- AgCrSeTe (space group R3m): optB88-vdW V/N 27.7 A^3/atom
- LiHg3Ga3Bi (space group P4mm): DFT-PBEsol V/N 21.4 A^3/atom
- TaCo3 (space group R-3m), +3% uniaxial strain along [0001]: EAM (force field) V/N 12.4 A^3/atom [expt.: unstrained TaCo3 (R-3m): volume = 12.21 Å³/atom (diffraction)]
- CaCdPb (space group P-62m), +1% uniaxial strain along [1-100]: DFT-PBEsol V/N 26.9 A^3/atom
- ordered Sn0.5Ge0.3Si0.2 (space group Cm), +0.5% biaxial strain in the (001) plane: DFT-PBE V/N 29.3 A^3/atom
- fcc cobalt metal, at 20 GPa: DFT-PBE V/N 10.0 A^3/atom [expt.: Co (Fm-3m) at ambient pressure: volume = 11.17 Å³/atom (diffraction)]
- ordered Sn0.5Ge0.25Si0.25 (space group R3m), +2.4% biaxial strain in the (0001) plane: PET-OMat-S (machine-learned potential) V/N 30.1 A^3/atom
- stannite-type copper cadmium tin selenide: CHGNet 0.3.0 (machine-learned potential) V/N 25.4 A^3/atom [expt.: volume = 24.26 Å³/atom (diffraction)]
- Pb2GeSi5 (space group Cmm2): DFT (r2SCAN) V/N 24.7 A^3/atom
- Cs2GeI6 (space group Fm-3m), -1.2% uniaxial strain along [110]: DFT-PBEsol V/N 40.3 A^3/atom
- In2AlN3 (space group P-3m1): revPBE+D3(BJ) V/N 11.2 A^3/atom
- MgGa2GeN4 (space group Pmm2), +2% biaxial strain in the (001) plane: PET-MAD-S 1.6 (machine-learned potential) V/N 11.8 A^3/atom
- Sr2SnZrO6 (space group P4/mmm), at 3 GPa: CHGNet 0.3.0+D3(BJ) (machine-learned potential) V/N 13.9 A^3/atom
- TaSi (space group Fm-3m): optB88-vdW V/N 17.1 A^3/atom
- Ga2AlP3 (space group Cmc2_1), +2.4% biaxial strain in the (100) plane: DFT-PBEsol V/N 20.9 A^3/atom
- orthorhombic platinum monosilicide (space group Pnma), +2% uniaxial strain along [010]: DFT-PBEsol V/N 15.0 A^3/atom [expt.: unstrained PtSi (Pnma): volume = 14.79 Å³/atom (diffraction)]